Computed values

Compound & Symmetry & System & Functional & Result & measured \\
\hline
BaS$_{2}$ & C2/c & +4.5% shear deformation between [100] and [010] & HSE06 & calculated band gap 2.47 eV & BaS2 (C2/c): band gap = 2.72 eV (nanostructure, diffuse reflectance) \\
KBaZrNbO6 & F-43m & +1.6% biaxial strain in the (001) plane & SevenNet-0 (machine-learned potential) & volume 14.8 Å³/atom & - \\